Simulation summary

r²SCAN+D3(BJ) run on InTeI in No. 14, ultrathin sheet, 2L finished: cleavage energy = 0.22 J/m²
PET-OMAD-S (machine-learned potential) run on ordered AgCl0.6Br0.4 in No. 71 finished: formation energy = -0.40 eV per atom
DFT-PBEsol run on Si3CGe2(11-20) slab in No. 156, d_slab = 5.5 Å finished: mean distance to the nearest neighbour = 2.156 Å, distance between the film's outermost nuclei = 4.750 Å, shortest distance between two atoms = 1.828 Å
PBEsol+D3(BJ) run on bismuth telluride iodide in No. 186 finished: theoretical widest gap near the Fermi level = 1.147 eV, theoretical gap between filled and empty levels = 1.147 eV; vs observed: BiTeI (trigonal layered ambient-pressure phase, P3m1): band gap = 0.38 eV
DFT-PBEsol run on In2Al2PAs3 in Cm finished: theoretical smallest direct gap = 0.817 eV
DFT-r2SCAN run on AlBN2(11-20) slab in No. 160, d_slab = 4.3 Å finished: ionization energy = 4.97 eV
r²SCAN+rVV10 run on W3GeSi5 in Fmm2, (010) surface, 6.9 Å film (remark: doubtful: it includes the strain energy of another functional's geometry) finished: surface energy = 2.74 J/m²
DFT (LDA) run on GaTlPAs(11-20) slab in No. 160, d_slab = 6.2 Å finished: surface energy = 0.68 J/m²
DFT-PBEsol run on ruthenium metal, (111) slab, thickness of about 11 Å, with substitution of the outermost Ru by Rh finished: mean distance to the nearest neighbour = 2.636 Å, height between the outermost atoms = 8.589 Å, distance from a replaced site to the nearest atom of the rest of the film = 2.632 Å
DFT-PBEsol run on ordered Na0.75Li0.25NbO3 in No. 5 finished: formation energy = -2.53 eV per atom
PBE+D4 run on ordered In0.5Ga0.5Te in No. 186, ultrathin sheet, 1 monolayer (remark: doubtful) finished: ionization energy = 5.26 eV
PW91 run on WSSe in No. 164, ultrathin sheet, 1 monolayer finished: theoretical smallest direct gap = 1.852 eV; vs observed: WSSe (alloy, P63/mmc): optical gap = 1.77 eV (1 layer, micro-photoluminescence peak)